First-principles data

formula  symmetry  system  theory  remark  V/N [Å3/atom]  observed
BaPbF2I2  R-3m, rhombohedral  -  DFT-PBE  -  34.0  -
CoNi3AgCd3 intermetallic  P4mm, tetragonal  -  DFT-PBE  -  15.5  -
FeB-type HfSi  Pnma  -  PET-OMat-S (machine-learned potential)  -  17.2  volume = 16.97 Å³/atom (diffraction)
rock-salt RbI  Fm-3m  -  DFT-r2SCAN  -  50.7  volume = 49.21 Å³/atom (diffraction)
CdGeNSb  P3m1, trigonal  -  DFT-PBE  -  22.9  -
strontium silicide SrSi2  R-3m, rhombohedral  -  DFT-r2SCAN  -  24.2  SrSi2 (P4332): volume = 23.04 Å³/atom (diffraction)
Cu2SiP2  Pmmm, orthorhombic  5 GPa  MACE-MPA-0 (machine-learned potential)  doubtful: it relaxed to a cell whose proportions differ from the given one's by over 8%  14.5  -
Co  Fm-3m, cubic  -  DFT (LDA)  -  10.1  volume = 11.17 Å³/atom (diffraction)
TiSi2C3  P3m1, trigonal  -  DFT (LDA)  -  11.0  -
InBAsSb  R3m, rhombohedral  -  DFT (LDA)  -  20.4  -
Mn3Ru3AsP2  P-6, hexagonal  -  PET-OMat-S (machine-learned potential)  -  13.6  -
ZnGeN2  R-3m  +0.5% biaxial strain in the (10-10) plane  DFT-PBEsol  -  9.6  unstrained ZnGeN2 (Pna21): volume = 11.40 Å³/atom (diffraction)
silver magnesium oxide Ag6MgO4  P6_3mc, hexagonal  -  MACE-MPA-0 (machine-learned potential)  -  14.5  -
Bi2Mn2O3Se2  I4/mmm  +2% uniaxial strain along [100]  DFT-PBE  not the ground state  17.5  -
HfTiB2  P21/m  -1% biaxial strain in the (001) plane  DFT-PBE  -  11.8  -
NiAs-type VS  P6_3/mmc, hexagonal  -  DFT-PBE  -  13.3  volume = 14.21 Å³/atom (diffraction)
SnSi5C6  P3m1, trigonal  uniaxial [1-100] strain of -2%  MACE-MPA-0 (machine-learned potential)  -  11.3  -
CuSbCl4  P2/m, monoclinic  -  DFT (LDA)  -  22.3  -
PtNiGeSi  Pmn2_1, orthorhombic  +2.4% isotropic strain within the (100) plane  DFT-PBE  -  14.9  -
NbSiC2  P3m1, trigonal  -0.8% isotropic strain within the (0001) plane  DFT-PBE  -  12.2  -
HfTiNbN3  Cmmm  -  DFT-PBEsol  -  10.5  -
ordered Hf0.75Zr0.25O2  I-42m, tetragonal  -  PET-MAD-S 1.6 (machine-learned potential)  -  11.2  -
Cu3Fe3SSe5  P3m1, trigonal  +2% isotropic strain within the (0001) plane  rev-vdW-DF2  -  19.6  -
ScPb2NbO6  Pmm2  -  DFT-r2SCAN  -  13.9  -
lanthanum zinc titanium oxide La2ZnTi3O10  I-4m2, tetragonal  -0.5% isotropic strain within the (001) plane  SevenNet-l3i5 (machine-learned potential)  -  12.6  -
stannite Cu2CdSnSe4  -  -  DFT-PBE  -  25.3  volume = 24.26 Å³/atom (diffraction)
ordered Ga0.875Al0.125N  Cm, monoclinic  uniaxial [010] strain of -1%  MACE-MPA-0+D3(BJ) (machine-learned potential)  -  11.2  -
α′-CoFe  -  -  DFT-PBEsol  -  11.0  volume = 11.66 Å³/atom (diffraction)
Gd2Fe15Al2 intermetallic  R-3m, rhombohedral  -  PBE+U  -  13.5  -
cubic CuCr2O4  -  -  MACE-MPA-0 (machine-learned potential)  -  10.6  CuCr2O4 (I41/amd): volume = 10.10 Å³/atom (293 K, diffraction)
ordered Mg0.2Cd0.8O  Cm, monoclinic  10 GPa  PET-OMAD-S+D3(BJ) (machine-learned potential)  -  13.8  -
ordered SnS1.5Se0.5  P3m1, trigonal  -  MACE-MPA-0+D3(BJ) (machine-learned potential)  -  23.3  -